How well do first-principles methods describe Ni21InB20 (Pm-3m)?

### Volume
| source | value | notes |
|---|---|---|
| r²SCAN | 8.57 Å³/atom | calculated |
| experiment | 8.76 Å³/atom | 80 K, diffraction |